We ran HSE06 on orthorhombic calcium stannate (No. 62) and found that its bulk modulus B_0 is 167 GPa. In experiments on CaSnO3 (Pnma), the bulk modulus is 162.6 GPa (single crystal, single-crystal X-ray diffraction under pressure).
We ran BLYP on tetragonal bismuth copper oxyselenide (No. 129) and found that its bulk modulus B_0 is 60 GPa. Experiment gives it a bulk modulus of 83 GPa (powder, synchrotron XRD in diamond anvil cell).
When wurtzite CdSe (P63mc) is calculated with PET-OMat, Reuss's bound at 300 K, on a structure that the potential relaxed and DFT didn't, the bulk modulus B_0 is 42 GPa. In the lab, it shows a bulk modulus of 53 GPa.
When orthorhombic gadolinium orthoferrite is calculated with revPBE, the bulk modulus B_0 is 155 GPa. Experiment gives it a bulk modulus of 182.9 GPa (orthorhombic perovskite, single crystal, high-pressure single-crystal X-ray diffraction).
When marcasite-type iron diselenide (No. 58) is calculated with PET-MAD, Reuss's bound at 300 K, on a structure that the potential relaxed and DFT didn't, the bulk modulus B_0 is 114 GPa. Experimentally, it has a bulk modulus of 114.1 GPa (marcasite, single crystal, 298 K, third-order Birch-Murnaghan fit, K0' fixed at 4.6, single-crystal X-ray diffraction).
When W (Im-3m) is calculated with vdW-DF2, the bulk modulus B_0 is 270 GPa. Experimentally, it has a bulk modulus of 300 GPa (single crystal, from single-crystal elastic constants).
When alpha-As2Te3 (C2/m) is calculated with HSEsol, the bulk modulus B_0 is 28 GPa. In the lab, As2Te3 (C2/m) shows a bulk modulus of 24 GPa (powder, high-pressure X-ray diffraction).
We ran r²SCAN+D4 on Ba (Im-3m) and found that its bulk modulus B_0 is 9 GPa. When it is measured, the bulk modulus is 9.81 GPa.
When hexagonal W5B21 (No. 176) is calculated with revTPSS, the bulk modulus B_0 is 297 GPa.
We ran HSEsol on brownmillerite Sr2Co2O5 (No. 46) and found that its bulk modulus B_0 is 124 GPa.
When Ca4LaO(BO3)3 (Cm) is calculated with rev-vdW-DF2, the bulk modulus B_0 is 99 GPa.
We ran r²SCAN+rVV10, Reuss's bound at 300 K on rock salt lanthanum monotelluride and found that its bulk modulus B_0 is 58 GPa. Experiment gives it a bulk modulus of 60.6 GPa.
When α-BeH2 (Ibam) is calculated with HSEsol, the bulk modulus B_0 is 29 GPa.
We ran B3LYP on orthorhombic aluminum oxyhydroxide (No. 31) and found that its bulk modulus B_0 is 139 GPa. Measurements on it find a bulk modulus of 152 GPa (powder, static compression).
We ran AM05 on A15 trichromium silicide and found that its bulk modulus B_0 is 268 GPa.
We ran rev-vdW-DF2 on α-zirconium tungstate and found that its bulk modulus B_0 is 94 GPa. When it is measured, the bulk modulus is 75.5 GPa (alpha, cubic, single crystal, 300 K, pulse-echo ultrasound).
When hexagonal beryllium (No. 194) is calculated with rev-vdW-DF2, the bulk modulus B_0 is 122 GPa. When Be (P63/mmc) is measured, the bulk modulus is 115 GPa (hcp).
We ran B3LYP on cubic potassium zinc fluoride and found that its bulk modulus B_0 is 75 GPa. When it is measured, the bulk modulus is 79.97 GPa (perovskite, 295 K, adiabatic, ultrasonic pulse).
When monoclinic NiSO4·H2O (No. 15) is calculated with BEEF-vdW, the bulk modulus B_0 is 59 GPa. Measurements on NiSO4·H2O (C2/c) find a bulk modulus of 60 GPa (monoclinic kieserite type (alpha), high-pressure crystallography).
We ran RPBE, Reuss's bound, as under hydrostatic pressure on smithsonite (zinc carbonate) (No. 167) and found that its bulk modulus B_0 is 94 GPa. Measurements on it find a bulk modulus of 124 GPa.
We ran optB88-vdW on karrooite (MgTi2O5) (Cmcm) and found that its bulk modulus B_0 is 167 GPa. When it is measured, the bulk modulus is 158 GPa (karrooite, pseudobrookite type, disordered cations, isothermal, K' fixed at 4, high-pressure X-ray diffraction).
We ran r²SCANh on Mn5Si3O12 (Ia-3d) and found that its bulk modulus B_0 is 158 GPa. When it is measured, the bulk modulus is 151.6 GPa (garnet, single crystal, K0' = 6.4, high-pressure X-ray diffraction).
We ran PBE0 on BeTe (F-43m) and found that its bulk modulus B_0 is 61 GPa. Experimentally, it has a bulk modulus of 66.8 GPa (zinc blende (B3), powder, 300 K).
When beta-gallium(II) sulfide (No. 194) is calculated with revPBE+D3, the bulk modulus B_0 is 41 GPa. In the lab, GaS (P63/mmc) shows a bulk modulus of 37 GPa.